## one hafnium atom on an unsupported 1H-phase MoS2 monolayer with one sulfur vacancy on the upper side
HSE06+rVV10 on r2SCAN+rVV10 geometries results
remark: not checked against measurements; from below, a trap on the path costs more to leave
barrier to pass through the sheet from where it lands (from above): 5.31 eV
barrier to pass through the sheet from where it lands (from below): 1.89 eV

## SiH3Cl adsorbed on the fluorinated α-Al2O3(0001) surface with a bridging F density of 15.3 nm⁻², associative (non-dissociative) adsorption at 0.73 nm⁻²
rev-vdW-DF2//r2SCAN+rVV10 results
remark: not checked against measurements
adsorption energy (negative if bound): -0.21 eV

## MgO (#225), Bi dopant on a Mg site, +1 charge state, 1 × 10²⁰ defects per cm³, excluding phonon scattering by free carriers
PBEsol (partly with r2SCAN force constants) + T-matrix and Boltzmann transport results
remark: the same calculation in r2SCAN missed its lab check on dopants that give free carriers
lattice thermal conductivity at 300 K (with only the defect's mass change): 41.6 W/(m K)

## bare W(110), reaction MoOCl4 → MoOCl3* + Cl* at a full inhibitor layer of butanal (bound by butanal → C4H7O* + ½ H2; 4.0 per nm²), less one molecule per cell,, 1.48 nm² cell, gas at 10 Pa
transition-state theory on rev-vdW-DF2//r2SCAN+rVV10 results
remark: not checked against measurements; from a constrained structure, not a true saddle; the inhibitors move aside, over an unknown barrier; with estimated vibrations
Arrhenius activation energy of the reaction from the adsorbed state (400 °C): 0.32 eV
log10 of the rate constant of the reaction from the adsorbed state in s⁻¹ (400 °C): 10.8
log10 of the reverse rate constant in s⁻¹ (400 °C): 9.7
log10 of the forward rate per site in s⁻¹, ignoring the reverse reaction (400 °C): 4.1

## AlMe3/Si(100)-(2×1):F with one F on each dimer atom, associative (non-dissociative) adsorption at 0.85 nm⁻²
RPA@PBEsol//r2SCAN+rVV10 results
remark: not checked against measurements; counts from the monomer, though the vapour can be largely dimers; at best metastable, as a reacted form is lower in r2SCAN+rVV10
adsorption energy (negative if bound): -0.37 eV

## polar orthorhombic HfO2 (space group 29) with cation-site Er at 12.5% and compensating O vacancies on 3.12% of the O sublattice, zero pressure, one Hf28Er4O62 SQS
r2SCAN+rVV10 results
remark: not checked against measurements
lattice constant a: 5.241 Å
lattice constant b: 5.053 Å
lattice constant c: 5.104 Å

## low-density a-InGaZnO4 (ρ = 5.53 g/cm³), In atom (bonded to 4 O; to 5 O without the defect; 2.54 Å from the defect) at interstitial H (charge -1; as a hydroxyl; nearest metals Zn at 2.4 Å, Ga at 2.5 Å, In at 2.5 Å, In at 2.8 Å and Ga at 3.2 Å)
LAK on r2SCAN geometries results
remark: such values missed their lab check, which had only other elements; a learned potential made the glass; metals trap two of the electrons, and in HSE06 such forms are almost never as stable as charge +1; includes a lasting rearrangement of the glass; the sign means little, as η is near 1
quadrupole coupling C_Q of ¹¹⁵In: 253 MHz

## L12 Sn3La (#221)
RPBE results
lattice constant a: 4.864 Å
measured: a = 4.774 Å (quoted from Gambino et al.)

## AlN(10-10), with one NH2 on each top Al and one H on each top N, reaction N-H* + N-AlMeCl* → (N)2AlCl* + CH4 (later ligand exchange; following N-H* + AlMe2Cl → N-AlMeCl* + CH4; the grafted Al is bonded to one N and one NH2 of the surface), 0.93 nm² cell
RPBE//r2SCAN+rVV10 results
remark: not checked against measurements; may be largely strain
reaction energy (to the separated products): -0.06 eV
reaction energy (to the adsorbed products, before desorption): 0.04 eV
desorption energy of the gaseous product: -0.10 eV

## methylated amorphous SiO2 (a model of SiOCH), with 2.8 Si-CH3 and 1.4 OH per nm², reaction O-[C3H9Si]* + SiH2I2 → O-SiH2I* + [C3H9Si]I at a full inhibitor layer of (dimethylamino)trimethylsilane (bound by SiMe3(NMe2) + H* → SiC3H9* + C2H7N; 0.7 per nm²), 1.45 nm² cell, gas at 10 Pa
transition-state theory on ωB97M-V//r2SCAN+rVV10 results
remark: not checked against measurements; one patch of a glass that a learned potential made; the slab may have a lower form; with estimated vibrations
log10 of the rate constant of the reaction from the adsorbed state in s⁻¹ (400 °C): -5.4

## bcc Mo(100) roughened by a two-layer-high mound of about one monolayer of its own atoms, slab cell with in-plane area A = 159 Å^2
r²SCAN results
remark: not checked against measurements; the bare face reconstructs in this cell
fraction of reflected electrons that keep their in-plane wavevector: 0.35
fraction of electrons reflected into another band: 0.46

## HfO2 on (0001) GaN, O atom (bonded to 4 Hf at 2.07 to 2.28 Å; 4.8 Å into the amorphous HfO2 from the interface at the Ga face (0001) of GaN) in a stack
r2SCAN ΔSCF on HSE06 geometries results
remark: atoms' shifts narrowly missed their lab check; one small model of the interface
core-level O 1s binding-energy shift (relative to the mean line inside the amorphous HfO2): 0.14 eV

## AlH3Cl(ads) → AlH2Cl(ads) + H(ads) on NiAl(110) with mixed Al/Ni termination
RPBE//rev-vdW-DF2 results
activation barrier from the adsorbed reactant: 0.05 eV

## dissociative ionization of gaseous CH2FCN into CH2FC + N⁺ + 2 e⁻ by electron impact, parent molecule: fluoroacetonitrile
r2SCAN-D4//ωB97X-D3(BJ) results
thermochemical threshold energy at 0 K: 23.53 eV

## amorphous In-Ga-Zn-O (In:Ga:Zn = 5:1:6), O atom (bonded to 3 Zn at 1.90 to 1.98 Å), quenched, defect-free, sample ID 3
LAK on r2SCAN geometries results
remark: such values missed their lab check; a learned potential made the glass
quadrupole coupling C_Q of ¹⁷O: 2.51 MHz

## amorphous gallium zinc oxide with an atomic Ga:Zn ratio of 1:1, O atom (bonded to 1 Ga and 3 Zn; 2.88 Å from the defect) at an O vacancy holding one H (charge -1; as H on metal; the missing O was bonded to 2 Ga and 2 Zn; nearest metals Ga at 1.5 Å, Ga at 1.6 Å, Zn at 1.9 Å, Zn at 2.4 Å and Zn at 2.9 Å)
HSE06 on r2SCAN geometries results
remark: such values missed their lab check; a learned potential made the glass; metals trap two of the electrons, and in HSE06 such forms are almost never as stable as charge +1
quadrupole coupling C_Q of ¹⁷O: 3.94 MHz

## tetragonal (P42/nmc) Hf0.5Zr0.5O2 with Al on 6.25% of the cation sites and compensating vacancies on 1.56% of the O sites, clamped to the polar phase's (111) plane at +1% biaxial strain, in its own lowest orientation, one quasi-random Hf15Zr15Al2O63 cell
r2SCAN+rVV10 results
remark: not checked against measurements; the tetragonal cell is distorted, and is tetragonal only on average
theoretical band gap (counting any defect levels): 4.56 eV

## bare (0001)-oriented ruthenium surface, C atom (in C13H17HfO; bonded to 3 H and O) of reacted Hf(MeCp)2Me(OMe) (split into C13H17HfO (on Ru) and CH3 (on Ru)), surface coverage 0.63 nm⁻²
r2SCAN on r2SCAN+rVV10 geometries results
remark: other products may be lower
Bader charge of C (ground state): 0.47 e
Bader charge of C (with the core hole, counting its charge): -0.58 e
adsorbate's gain of Bader electrons with the core hole (which overstates the charge transfer): 0.57

## removal of one chlorine atom from an isolated MoCl4I molecule to leave MoCl3I
B2GP-PLYP-D3(BJ)//ωB97X-D3(BJ) results
remark: not checked against measurements
bond dissociation energy at 0 K: 2.10 eV

## pristine (010) surface of MnP-type RhSi, slab cell with in-plane area A = 142 Å^2
PBEsol + Boltzmann transport results
remark: the same calculation in r2SCAN missed its lab check on pure metals
diffuseness 1 - p of electron scattering (share of drift momentum lost, 0 if specular): 0.733
added resistivity times thickness per surface of a thick film (averaged over current directions): 140.39 μΩ cm nm
added resistivity times thickness per surface of a thick film (current along [100]): 231.51 μΩ cm nm
added resistivity times thickness per surface of a thick film (current along [001]): 49.28 μΩ cm nm
diffuseness 1 - p of electron scattering (share of drift momentum lost, 0 if specular) (before relaxation): 0.818
added resistivity times thickness per surface of a thick film (if it were fully diffuse): 191.62 μΩ cm nm

## N-for-O substitution in amorphous Ga-Zn oxide with 1 Ga to every 2 Zn, on a host O site, original nearest neighbours Ga (1.83 Å), Ga (1.85 Å) and Zn (1.99 Å)
DD-PBE0 results
remark: a learned potential made the glass; not checked against measurements, and a related check on crystals missed; a single hole may be bound too weakly; one site in one model
effective correlation energy U: 0.06 eV

## amorphous In-Ga-Zn oxide (In:Ga:Zn = 3:1:2), Zn atom (bonded to 4 O; 3.64 Å from the defect) at an O vacancy (charge +2; the missing O was bonded to 1 In, 1 Ga and 2 Zn; nearest metals Zn at 2.3 Å, In at 2.7 Å, Zn at 2.7 Å, Ga at 2.9 Å and Ga at 3.3 Å)
LAK on r2SCAN geometries results
remark: such values missed their lab check; a learned potential made the glass
quadrupole coupling C_Q of ⁶⁷Zn: -18.7 MHz

## elementary step SiH3SiH2(ad) → SiH3(ad) + SiH2(ad) on TiSi(210) terminated by Si atoms (axis order b < c < a)
harmonic transition-state theory on RPBE//rev-vdW-DF2 results
log10 of the forward rate constant in s⁻¹ (200 °C): 3.8
log10 of the forward rate constant in s⁻¹ (300 °C): 5.4
log10 of the forward rate constant in s⁻¹ (400 °C): 6.6
log10 of the backward rate constant in s⁻¹ (300 °C, per site at unit coverages): 8.0

## monoclinic P21/c HfO2 with 12.5% cation-site Gd doping and 3.12% of O sites vacant for charge compensation, zero pressure, one Hf28Gd4O62 SQS
r2SCAN+rVV10 results
mean Born effective charge of Gd: 3.96 e
mean Born effective charge of Hf: 5.08 e
mean Born effective charge of O: -2.55 e

## pristine C54 TiSi2(001), surface Ti atom (bonded to H and 8 Si, and to B of the adsorbate; level with the adsorbate-free surface's top heavy atom) beside reacted B2H6 (rearranged), surface coverage 0.64 nm⁻²
r2SCAN ΔSCF on r2SCAN+rVV10 geometries results
remark: its lab check passed, but had no case like this; the thin slab distorts; the surface is metastable, as it has a lower form; its calibration, in a metal, may not carry over; other products may be lower
core-level Ti 2p3/2 binding energy (from the Fermi level, calibrated to one measured line): 453.95 eV

## AgMgY (#189), cell and coordinates from the r²SCAN meta-GGA
HSE06 + Boltzmann transport with a constant mean free path results
remark: not checked against measurements
transverse orbital magnetoresistance Δρ/ρ (averaged over three axes, with field times mean free path at 100 T nm): 2.0 %
transverse orbital magnetoresistance Δρ/ρ (averaged over three axes, with field times mean free path at 1000 T nm): 43 %
longitudinal orbital magnetoresistance Δρ/ρ (averaged over three axes, with field times mean free path at 100 T nm): 1.1 %
longitudinal orbital magnetoresistance Δρ/ρ (averaged over three axes, with field times mean free path at 1000 T nm): 18 %

## gaseous (CH3)2CHNHC(CH3)2
ωB97M-V//ωB97X-D3(BJ) results
remark: not checked against measurements; the ion is at best metastable
adiabatic electron affinity: -0.17 eV

## amorphous HfO2 with 6.7 F/nm², reaction Hf* + 4 F* → Hf vacancy + HfF4(g) at a top Hf atom (originally bonded to 5 F and 1 O), 1.19 nm² slab cell
ωB97M-V//r2SCAN+rVV10 results
remark: not checked against measurements; one patch of a glass that a learned potential made; the surface is metastable, as it has a lower form
desorption energy of the etch product: 4.49 eV

## adsorbed Co cluster of size n = 6 on Ag(111), unreacted with the surface
RPBE results
remark: the same calculation in r2SCAN+rVV10 missed its lab check
energy of the heaped or upright form less the flat-lying form: -0.35 eV

## one extra Na atom in organosilicate glass (SiCOH) with a 1:1 methyl:Si ratio, charge state +1, EF at midgap, averaged over the lowest-energy site of each cell
r2SCAN+rVV10 on r2SCAN geometries results
remark: not checked against measurements; the glass is a bond-switching model
solution energy (against bulk Na): -1.29 eV
solution energy (against a free Na atom): -2.42 eV

## gas-phase reaction Hf(MeCp)2(CH3)2 + cyclo[NHSiH2NHSiH2] → Hf(cyclo[NSiH2NHSiH2])(MeCp)2(CH3) + CH4, second reactant: a molecular model of a silazane ring of two Si; surface modeled: silicon nitride
PBE0-D3(BJ)//ωB97X-D3(BJ) results
remark: not checked against measurements; a structure keeps a stray imaginary mode
activation enthalpy at 298 K (from separated reactants, singlet path): 37.8 kJ/mol

## gas-phase electron-impact dissociative ionization CrO2H2 + e⁻ → Cr(O)H2⁺ (rearranged) + O + 2e⁻
CCSD(T)//ωB97X-D3(BJ) results
remark: not checked against measurements; a large triples correction; spin-contaminated
thermochemical threshold energy at 0 K: 13.57 eV